DFT results

SrMg4S2O3 (Cm, monoclinic) by r²SCAN => mean electronic dielectric constant ε∞ 3.734, orientationally averaged refractive index in the long-wavelength limit 1.932
Mg2SiO4 (Fd-3m) by LDA => mean electronic dielectric constant ε∞ 3.031, orientationally averaged refractive index in the long-wavelength limit 1.741, refractive index difference ne − no 0.000 [experiment: Mg2SiO4 (forsterite): refractive index 1.67 (at 589 nm, single value for birefringent crystal); Mg2SiO4 (forsterite, Pnma): size of the birefringence 0.035 (at 589 nm, gamma minus alpha)]
Ba2InRh3O8 (R3m, rhombohedral) by GGA-PBEsol (remark: doubtful) => mean electronic dielectric constant ε∞ 6.448, orientationally averaged refractive index in the long-wavelength limit 2.539
LuTeH (P-6m2, hexagonal) by GGA-PBEsol => mean electronic dielectric constant ε∞ 11.88, orientationally averaged refractive index in the long-wavelength limit 3.446
Ba2YO3F (P4/nmm) by r²SCAN+D3(BJ)-ATM => mean electronic dielectric constant ε∞ 3.466, orientationally averaged refractive index in the long-wavelength limit 1.862, refractive index difference ne − no -0.023
Al3GaO4 (P1, triclinic) by r²SCAN => mean electronic dielectric constant ε∞ 3.887, orientationally averaged refractive index in the long-wavelength limit 1.972
LiCuGa2Se2S2 (C2, monoclinic) by GGA-PBEsol (remark: doubtful) => mean electronic dielectric constant ε∞ 7.562, orientationally averaged refractive index in the long-wavelength limit 2.750
SrCa3Te2S2 (Cmmm, orthorhombic) by r²SCAN => mean electronic dielectric constant ε∞ 5.167, orientationally averaged refractive index in the long-wavelength limit 2.273
Rb2InBiI6 (R-3, rhombohedral), -1.2% biaxial strain in the (11-20) plane by GGA-PBEsol (remark: doubtful) => mean electronic dielectric constant ε∞ 7.382, orientationally averaged refractive index in the long-wavelength limit 2.717
CsAgZnTe2 (I-4m2) by GGA-PBEsol (remark: doubtful) => mean electronic dielectric constant ε∞ 7.849, orientationally averaged refractive index in the long-wavelength limit 2.802
Sr4Po3S (Pm-3m, cubic) by r²SCAN => mean electronic dielectric constant ε∞ 5.641, orientationally averaged refractive index in the long-wavelength limit 2.375, refractive index difference ne − no 0.000
LuCuOTe (P4/nmm, tetragonal) by r²SCAN (remark: doubtful: two programs disagree under PBEsol) => mean electronic dielectric constant ε∞ 8.264, orientationally averaged refractive index in the long-wavelength limit 2.875, refractive index difference ne − no -0.189
Ba4SnGe3O12 (P1, triclinic) by GGA-PBEsol => mean electronic dielectric constant ε∞ 3.472, orientationally averaged refractive index in the long-wavelength limit 1.863
ZnInAlTe4 (I-4, tetragonal) by GGA-PBEsol (remark: doubtful) => mean electronic dielectric constant ε∞ 9.629, mean κ_lat (T = 300 K) 3.322 W/m·K, lattice thermal conductivity κ⊥ (normal to c) at 300 K 3.064 W/m·K, κph ∥ c at 300 K 3.839 W/m·K, mean phonon thermal conductivity κph at 300 K, excluding phonon-isotope scattering 3.372 W/m·K, orientationally averaged refractive index in the long-wavelength limit 3.103
hawleyite (CdS), +2.4% uniaxial strain along [111] by GGA-PBEsol (remark: doubtful) => mean electronic dielectric constant ε∞ 6.468, orientationally averaged refractive index in the long-wavelength limit 2.543 [experiment: unstrained CdS (hawleyite, F-43m): refractive index 2.5 (at 589 nm); unstrained CdS (zincblende, F-43m): electronic permittivity 5.27]
Na2Al2SSe3 (C2, monoclinic) by r²SCAN+D3(BJ)-ATM => mean electronic dielectric constant ε∞ 4.176, orientationally averaged refractive index in the long-wavelength limit 2.044
FrRbK2OBr2 (I4mm, tetragonal) by LDA (remark: doubtful) => mean electronic dielectric constant ε∞ 3.078, orientationally averaged refractive index in the long-wavelength limit 1.754
Mg2ZrS2O2 (Cm, monoclinic) by r²SCAN => mean electronic dielectric constant ε∞ 4.475, orientationally averaged refractive index in the long-wavelength limit 2.115
La4O2Te3S (Cm, monoclinic) by r²SCAN (remark: doubtful) => mean electronic dielectric constant ε∞ 7.325, orientationally averaged refractive index in the long-wavelength limit 2.706
Pb5SeTe4 (R3m) by GGA-PBEsol (remark: doubtful) => mean electronic dielectric constant ε∞ 9.096, orientationally averaged refractive index in the long-wavelength limit 3.016
Pb4ZnS5 (I-4m2, tetragonal) by GGA-PBEsol (remark: doubtful) => mean electronic dielectric constant ε∞ 8.115, orientationally averaged refractive index in the long-wavelength limit 2.849
TlBiS2 (R-3m, rhombohedral) by r²SCAN (remark: doubtful) => mean electronic dielectric constant ε∞ 12.50, mean κ_lat (T = 300 K) 0.996 W/m·K, lattice thermal conductivity κ⊥ (normal to c) at 300 K 1.123 W/m·K, κph ∥ c at 300 K 0.742 W/m·K, mean phonon thermal conductivity κph at 300 K, excluding phonon-isotope scattering 0.997 W/m·K, orientationally averaged refractive index in the long-wavelength limit 3.535 [experiment: thermal conductivity 0.875 W/(m K) (300 K)]
InBN2 (P-4m2, tetragonal) by GGA-PBEsol (remark: doubtful) => mean electronic dielectric constant ε∞ 8.309, orientationally averaged refractive index in the long-wavelength limit 2.882
MgCdSeS (Pmm2, orthorhombic) by r²SCAN+D4 => mean electronic dielectric constant ε∞ 6.780, orientationally averaged refractive index in the long-wavelength limit 2.604
PbGe2Te3 (Cm, monoclinic), +1% biaxial strain in the (001) plane by GGA-PBEsol (remark: doubtful) => mean electronic dielectric constant ε∞ 40.13, orientationally averaged refractive index in the long-wavelength limit 6.335
Zn2SiO4 (I-42d), at 9 GPa by PBEsol+D3(BJ) => mean electronic dielectric constant ε∞ 3.435, orientationally averaged refractive index in the long-wavelength limit 1.853, refractive index difference ne − no -0.021 [experiment: Zn2SiO4 (R-3) at ambient pressure: refractive index 1.72; Zn2SiO4 (willemite, R-3) at ambient pressure: size of the birefringence 0.03 (at 589 nm)]
CaZn3SeTeS2 (Pmm2) by GGA-PBEsol (remark: doubtful) => mean electronic dielectric constant ε∞ 6.408, orientationally averaged refractive index in the long-wavelength limit 2.531
CuAlGaS3Br (Cm, monoclinic) by r²SCAN+D3(BJ) => mean electronic dielectric constant ε∞ 5.378, orientationally averaged refractive index in the long-wavelength limit 2.319
YLuVAsO8 (I-4m2, tetragonal) by r²SCAN => mean electronic dielectric constant ε∞ 3.704, orientationally averaged refractive index in the long-wavelength limit 1.925, refractive index difference ne − no 0.165
Ba2SrW2O9 (R-3m, rhombohedral) by SOGGA11 => mean electronic dielectric constant ε∞ 4.579, orientationally averaged refractive index in the long-wavelength limit 2.140, refractive index difference ne − no -0.139
CaSc2Se4 (I422, tetragonal) by GGA-PBEsol (remark: doubtful) => mean electronic dielectric constant ε∞ 7.860, orientationally averaged refractive index in the long-wavelength limit 2.804
BeCd2Te3 (P3m1, trigonal), +1.2% biaxial strain in the (0001) plane by GGA-PBEsol (remark: doubtful) => mean electronic dielectric constant ε∞ 8.453, orientationally averaged refractive index in the long-wavelength limit 2.907